First-principles data

- Ba2SrCl6 (#189): the Bethe-Salpeter equation (on r2SCAN's bands) S1 exciton binding energy (BSE) 0.618 eV, ΔEST 30.5 meV
- MgTi2O3 (#166): DFT (r2SCAN) modulus of volume elasticity 223 GPa, G-modulus 175 GPa, Young's modulus E 416 GPa
- NaGe3P3 (#26): r2SCAN+rVV10 net magnetization 0.00 μB/atom
- MAX-phase Ti2GaN: DFT (r2SCAN) electron-phonon resistivity at room temperature along the direction of highest conductivity 21.00 μΩ cm
- MgPt7 (#225): DFT (r2SCAN) r2SCAN plasma frequency 7.02 eV, r2SCAN resistivity of a square wire of width 8 nm at room temperature 20.3 μΩ cm, electron-phonon resistivity at 77 K in the Ziman approximation 2.24 μΩ cm, r2SCAN phonon-limited TCR at room temperature 0.35 % per K, r2SCAN Drude scattering time τ at room temperature 8.7 fs, ρ_max/ρ_min over crystal directions in r2SCAN 1
- Nd2Ti2O5Se2 (#139): DFT (r2SCAN) ΔEf -3.07 eV per atom
- LaNi4Be (#187): DFT (r2SCAN) atomic volume 13.6 Å³/atom
- SrMg5Sn3 (#38): DFT (r2SCAN) crystallographic density Dx 4.09 g cm⁻³, formation energy ΔEcp relative to the most competing phases 59 meV atom⁻¹, E_coh per atom 2.57 eV per atom, electronic density of states at the Fermi level N(EF) 0.14 per eV per atom
- CaBe2Ge2 (#164): DFT (r2SCAN) atomic volume 18.0 Å³/atom; vs experimental value: CaBe2Ge2 (P4/nmm): volume = 16.03 Å³/atom (diffraction)
- LuCCl (#12): r2SCAN+rVV10 crystallographic density Dx 6.70 g cm⁻³, formation energy ΔEcp relative to the most competing phases 91 meV atom⁻¹, E_coh per atom 6.01 eV per atom, electronic density of states at the Fermi level N(EF) 0.21 per eV per atom
- BeICl (#33): r2SCAN+rVV10 crystallographic density Dx 3.53 g cm⁻³, formation energy ΔEcp relative to the most competing phases 45 meV atom⁻¹, E_coh per atom 3.35 eV per atom
- Ba2Bi2Sb (#44): anisotropic Eliashberg theory in PBEsol Tc obtained by solving the anisotropic Eliashberg equations 5.2 K
- CaAc2ThAs4 (#123): DFT (r2SCAN) crystallographic density Dx 7.00 g cm⁻³, formation energy ΔEcp relative to the most competing phases 93 meV atom⁻¹, E_coh per atom 4.92 eV per atom, electronic density of states at the Fermi level N(EF) 0.09 per eV per atom
- Rb5Ba2O (#119): r2SCAN+rVV10 crystallographic density Dx 2.15 g cm⁻³, formation energy ΔEcp relative to the most competing phases 62 meV atom⁻¹, E_coh per atom 2.08 eV per atom, electronic density of states at the Fermi level N(EF) 0.77 per eV per atom
- CsCd(NO2)3 (#146): DFT (r2SCAN) atomic volume 14.7 Å³/atom; vs experimental value: volume = 14.77 Å³/atom (diffraction)
- BiScBr6 (#148): r2SCAN+rVV10, averaged at 300 K average hole effective mass 2.33 mₑ